formula; symmetry; system; experimental value; functional; remark; result
CuInSe₂; R3m, No. 160; Ge_In, 1 out of 7; -; DFT (r2SCAN); -; mean density of states in a window of roughly ±0.4 eV centred on EF 0.162 states/eV per atom
HfO₂; P4₂/nmc, No. 137; Y_Hf, biaxial ε∥ = +0.75% on (001), doping level 1/8; -; r²SCAN+rVV10; doubtful: it includes the strain energy of another functional's geometry; substitution energy E_sub 2.52 eV
CdBe₄SSe₄; Imm2, No. 44; V_Se× (3-fold site), 30-atom host supercell; -; r²SCAN+D3(BJ); -; "computed widest band gap in the vicinity of the Fermi level 2.616 eV; computed HOMO-LUMO energy gap ΔEHL 2.616 eV"
ordered In₀.₇₅Ga₀.₂₅Te₀.₅Se₀.₅; P3m1, No. 156; Cd_In (next to 1 In and 3 Te), 1 out of 12; -; PBE+D4; doubtful; "total magnetic moment per cell 0.339 Bohr magnetons; largest on-site spin moment 0.013 Bohr magnetons"
Ga2Al2PSb3; P-4m2; neutral Sb vacancy (next to 2 Al and 2 Ga), 32-atom cell, from the pure elements; -; DFT (PBEsol); -; formation enthalpy 3.02 eV
Ga₃PAs₂; Pmn2₁, No. 31; (100)-oriented surface, film 4.0 angstroms in thickness; -; HSE06@PBE; -; CBM depth below vacuum 3.42 eV
ordered Ga₀.₅Al₀.₅P₀.₅Sb₀.₅; P3m1, No. 156; (112̄0)-oriented surface, film 4.1 angstroms in thickness; -; DFT (PBEsol); -; "average nearest-neighbour interatomic distance 2.376 Å; separation of the film's two opposite outermost atomic planes 3.006 Å; shortest interatomic distance 2.288 Å"
rutile VO₂; P4₂/mnm, No. 136; (001)-oriented surface, film 4.2 angstroms in thickness; -; DFT (r2SCAN); -; VBM depth below vacuum 5.11 eV
O3-NaFeO₂; -; (112̄0)-oriented surface, film 9.2 angstroms in thickness; -; DFT (PBE); not the ground state; "average nearest-neighbour interatomic distance 2.000 Å; separation of the film's two opposite outermost atomic planes 8.375 Å; shortest interatomic distance 1.804 Å"
MnCo2Ge; Fm-3m; (110) surface, 6.0 Å film; -; DFT (PBEsol); -; "mean density of states in a window of roughly ±0.2 eV centred on EF 0.885 states/eV per atom; degree of spin polarisation around EF 9.66 %; largest on-site spin moment 3.364 Bohr magnetons"
CaCdSn₂O₆; R3, No. 146; -; -; DFT (PBE); -; formation energy from the elements -1.85 eV/atom
ordered Ta₀.₂₅Nb₀.₇₅P; C2, No. 5; -; -; DFT (PBEsol); -; "crystal density 7.800 g/cc; average nearest-neighbour interatomic distance 2.515 Å; lattice constant a 4.694 Å; lattice constant b 11.28 Å; length of lattice vector c 4.694 Å; cell angle beta (conventional cell) 90.09 deg"
CdZnSb₃I; Cc, No. 9; (010)-oriented surface, film 5.0 angstroms in thickness; -; PET-MAD-S 1.6+D3(BJ) (machine-learned potential); -; surface energy per unit area 0.44 J/m²
ordered Zr₀.₅Ti₀.₅N; P4/mmm, No. 123; (110)-oriented surface, film 4.4 angstroms in thickness; -; DFT-LDA; -; mean density of states in a window of roughly ±0.2 eV centred on EF 0.522 states/eV per atom
ordered In₀.₅Ga₀.₅As₀.₅Sb₀.₅; R3m, No. 160; (0001) biaxial strain ε∥ = +1.5%, ordered-cell indexing; -; DFT-LDA; -; "lattice constant a 4.332 Å; length of lattice vector c 20.97 Å"
ordered Bi₂Te₁.₅S₁.₅; -; atomically thin sheet; -; DFT (PBE); -; CBM depth below vacuum 5.07 eV
ordered ZnS₀.₇₅Te₀.₂₅; P3m1, No. 156; (112̄0)-oriented surface, film 7.8 angstroms in thickness; -; DFT (PBEsol); -; VBM depth below vacuum 5.53 eV
Ba₃Zr₂O₇; I4/mmm, No. 139; V_O× (site 2 of 3), 24-atom host supercell; -; DFT-LDA; doubtful; "total magnetic moment per cell 0.121 Bohr magnetons; largest on-site spin moment 0.028 Bohr magnetons"
L10 NiCu; P4/mmm, No. 123; (110)-oriented surface, film 3.5 angstroms in thickness; -; DFT (r2SCAN); -; work function Φ 4.83 eV
Ni₃Sn₄; C2/m, No. 12; -; a = 12.214, b = 4.06, c = 5.219 Å (diffraction, on the paper's own axes), density 8.65 g/cm³ (298 K); DFT (PBE); -; "lattice constant a 12.31 Å; lattice constant b 4.101 Å; length of lattice vector c 5.271 Å; crystal density 8.415 g/cc; average nearest-neighbour interatomic distance 2.612 Å; cell angle beta (conventional cell) 105.1 deg"
GeS₂; P3₂21, No. 154; -; GeS2 (phase not stated): density 3.01 g/cm³; DFT-LDA; -; "lattice constant a 5.701 Å; length of lattice vector c 6.878 Å; crystal density 3.519 g/cc; average nearest-neighbour interatomic distance 2.227 Å; shortest interatomic distance 2.227 Å"
ordered Ga₀.₅Al₁.₅O₃; R3̄, No. 148; (112̄0)-oriented surface, film 7.3 angstroms in thickness; -; DFT (PBE); doubtful: it includes the strain energy of another functional's geometry; surface energy per unit area 1.55 J/m²
CdZnO2; Cm; (010) surface, 6.8 Å film; -; DFT (r2SCAN); -; surface energy per unit area 0.95 J/m²
HfTiGeSi3; C2; (100) surface, 6.5 Å film; -; DFT (PBE); doubtful: it includes the strain energy of another functional's geometry; surface energy per unit area 1.68 J/m²
Ta₂GeTe; Imm2, No. 44; -; -; DFT (PBEsol); -; volume 19.0 Å3/atom
Ge₂SiC; P3m1, No. 156; (112̄0)-oriented surface, film 3.5 angstroms in thickness; -; PET-MAD-S 1.6 (machine-learned potential); -; surface energy per unit area 0.49 J/m²
Co₃NiSi₈; Cmmm, No. 65; Coᵢ×, supercell size: 24 atoms, reference: pure elements; -; SevenNet-l3i5 (machine-learned potential); -; formation enthalpy 0.15 eV
ordered Si₀.₅Ge₀.₅; P1, No. 1; Mg_Si (site 3 of 4), 1 out of 16; -; LAK; -; computed HOMO-LUMO energy gap ΔEHL 0.015 eV
ordered Mg₀.₅Zn₀.₅O; Pmn2₁, No. 31; (100)-oriented surface, film 4.9 angstroms in thickness; -; DFT (PBEsol); -; VBM depth below vacuum 5.69 eV
alpha-TiO; C2/m, No. 12; (010)-oriented surface, film 8.2 angstroms in thickness; -; DFT (r2SCAN); doubtful: it includes the strain energy of another functional's geometry; surface energy per unit area 1.28 J/m²
VFe; Pm3̄m, No. 221; (110)-oriented surface, film 12.2 angstroms in thickness; -; DFT (PBE); doubtful; work function Φ 4.46 eV
InGaS₃; R32, No. 155; -; -; DFT (PBE); -; CBM effective mass 0.08 mₑ